Within r²SCAN, Al2Se2Te in I41md (at 2 GPa) (remark: without LO-TO splitting) is found to have a highest zone-center phonon of 446 cm⁻¹. Within r²SCAN, BiCdSrF in P4/nmm (-1% uniaxial strain along [110]) (remark: without LO-TO splitting) is found to have a highest zone-center phonon of 226 cm⁻¹. Within vdW-DF3-opt2, Si3Ge2Sn in I-4m2 (remark: without LO-TO splitting) is found to have a highest zone-center phonon of 447 cm⁻¹. Within r²SCAN, Al2GeS in I-42d (remark: without LO-TO splitting) is found to have a highest zone-center phonon of 400 cm⁻¹. GaZn2Ti3 in P4/mmm (-0.75% biaxial strain in the (001) plane) was studied in HSE06 (remark: without LO-TO splitting), where its highest zone-center phonon equals 253 cm⁻¹. WSi2C3 in Imm2 was studied in PET-OMat-S (machine-learned potential) (remark: without LO-TO splitting), where its highest zone-center phonon equals 742 cm⁻¹. InN in P-6m2 was studied in LDA (remark: without LO-TO splitting), where its highest zone-center phonon equals 308 cm⁻¹. In experiments on InN (F-43m), the highest zone-centre phonon is 457 cm⁻¹ (film, Raman scattering). Mn3HfP2 in I4mm was studied in PBEsol (remark: without LO-TO splitting), where its highest zone-center phonon equals 411 cm⁻¹. Within SevenNet-0 (machine-learned potential), Sn2ZnTb in P4/nmm (remark: without LO-TO splitting) is found to have a highest zone-center phonon of 140 cm⁻¹. NbAg3S2TeSe in Cm was studied in PBEsol (remark: without LO-TO splitting), where its highest zone-center phonon equals 387 cm⁻¹. Within PBEsol, Cr2MgO5 in Cmcm (remark: without LO-TO splitting) is found to have a highest zone-center phonon of 974 cm⁻¹. ordered In0.25Ga0.75As in Pmm2 (-0.5% biaxial strain in the (010) plane) was studied in GFN1-xTB (tight binding) (remark: without LO-TO splitting), where its highest zone-center phonon equals 248 cm⁻¹. Within MACE-MPA-0 (machine-learned potential), ordered Sr0.2Ca0.8O in C2/m (remark: without LO-TO splitting) is found to have a highest zone-center phonon of 450 cm⁻¹. CaCuIn2 in Cmcm was studied in PET-OMat-S (machine-learned potential) (remark: without LO-TO splitting), where its highest zone-center phonon equals 172 cm⁻¹. GaAuYLi in F-43m was studied in PBEsol (remark: without LO-TO splitting), where its highest zone-center phonon equals 326 cm⁻¹. Mo5Sc in C2/m (at 12 GPa) was studied in PBEsol (remark: without LO-TO splitting), where its highest zone-center phonon equals 318 cm⁻¹. Within PET-MAD-S 1.6 (machine-learned potential), NbGaF6 in Fm-3m (remark: without LO-TO splitting) is found to have a highest zone-center phonon of 654 cm⁻¹. Within r2SCAN+D3(BJ), 2H-SnS2 in P-3m1 (-1% uniaxial strain along [1-100]) (remark: without LO-TO splitting) is found to have a highest zone-center phonon of 349 cm⁻¹. As measured, unstrained SnS2 (P-3m1) has a highest zone-centre phonon of 339 cm⁻¹ (single crystal, room-temperature far-infrared reflectivity). BeCd3S4 in I-42m was studied in PET-OMAD-S (machine-learned potential) (remark: without LO-TO splitting), where its highest zone-center phonon equals 501 cm⁻¹. Within HSE06, Ba2CoSn in R3m (remark: without LO-TO splitting) is found to have a highest zone-center phonon of 147 cm⁻¹. Within PBEsol, Ga2Y4O in I4/mmm (remark: without LO-TO splitting) is found to have a highest zone-center phonon of 483 cm⁻¹. Within SevenNet-l3i5 (machine-learned potential), Hg2SnMgS4 in Cm (remark: without LO-TO splitting) is found to have a highest zone-center phonon of 303 cm⁻¹. Within r2SCAN+rVV10, ordered NiTe0.25S0.75 in Pm (-0.75% uniaxial strain along [100]) (remark: without LO-TO splitting) is found to have a highest zone-center phonon of 366 cm⁻¹. Cu2SrTe2 in I4/mmm (-1.2% uniaxial strain along [100]) was studied in PBEsol (remark: without LO-TO splitting), where its highest zone-center phonon equals 148 cm⁻¹. Within PBEsol, GaMn in P213 (at 10 GPa) (remark: without LO-TO splitting) is found to have a highest zone-center phonon of 339 cm⁻¹. Within HSE06, Ir2MoTi3 in Cmmm (-0.5% biaxial strain in the (001) plane) (remark: without LO-TO splitting) is found to have a highest zone-center phonon of 313 cm⁻¹. Within PBEsol, ordered Sc0.2Al0.8N in I-4m2 (-0.75% uniaxial strain along [100]) (remark: without LO-TO splitting) is found to have a highest zone-center phonon of 818 cm⁻¹. YTaC2 in R-3m was studied in PBEsol (remark: without LO-TO splitting), where its highest zone-center phonon equals 677 cm⁻¹. Ag2O3 in Fdd2 (-1% biaxial strain in the (100) plane) was studied in MACE-MPA-0 (machine-learned potential) (remark: without LO-TO splitting), where its highest zone-center phonon equals 486 cm⁻¹. Within PBEsol, RuWV2 in Fm-3m (at 3 GPa) (remark: without LO-TO splitting) is found to have a highest zone-center phonon of 273 cm⁻¹. Ge3Sn2C3 in Fmm2 was studied in HSE06 (remark: without LO-TO splitting), where its highest zone-center phonon equals 636 cm⁻¹. Within MACE-MPA-0 (machine-learned potential), Ca2RuZnO6 in I4/m (remark: without LO-TO splitting) is found to have a highest zone-center phonon of 690 cm⁻¹.